Calculated properties

1. Cu (Fm-3m): PBE (remark: doubtful) bulk modulus K 142 GPa [measured: bulk modulus = 139 GPa (fcc, synchrotron powder XRD under pressure)]
2. TiCrC2 (P4/mmm, no. 123): LDA (remark: not the ground state; doubtful) bulk modulus K 320 GPa
3. In2GaSb3 (Imm2), on the lattice of In2AlSb3: PET-OMat-S (machine-learned potential) bulk modulus K 38 GPa
4. B2NP (P3m1, no. 156): GFN1-xTB (tight binding) bulk modulus K 218 GPa
5. wurtzite AlSb: PBEsol bulk modulus K 54 GPa [measured: AlSb (zincblende, F-43m): bulk modulus = 58 GPa]
6. delafossite CuInO2 (R-3m): AM05 bulk modulus K 127 GPa
7. diamond cubic Si: spline MEAM (force field) bulk modulus K 97 GPa [measured: bulk modulus = 98 GPa (diamond)]
8. MgZnIn4O8 (F-43m, no. 216): SevenNet-l3i5 (machine-learned potential) bulk modulus K 137 GPa
9. rhombohedral CsGeBr3: r2SCAN bulk modulus K 11 GPa
10. LiBiI4 (C2/m, no. 12): MACE-MPA-0+D3(BJ) (machine-learned potential) bulk modulus K 14 GPa
11. ordered Ta0.5Nb0.5P (Imm2, no. 44): PET-OMAD-S (machine-learned potential) bulk modulus K 189 GPa
12. NiPdSi2 (P21/m): MACE-MPA-0 (machine-learned potential) bulk modulus K 159 GPa
13. rutile SnO2, starting from the rutile prototype: LDA bulk modulus K 189 GPa [measured: bulk modulus = 205 GPa]
14. CdAlS2F (P4/mmm, no. 123), at the lattice parameters of PbAlS2F: PBEsol bulk modulus K 72 GPa
15. TiSiO4 (Cmmm, no. 65): PET-OMat-S (machine-learned potential) bulk modulus K 240 GPa
16. TiTa2NbRu4 (Cmmm, no. 65): PET-OMAD-S (machine-learned potential) bulk modulus K 241 GPa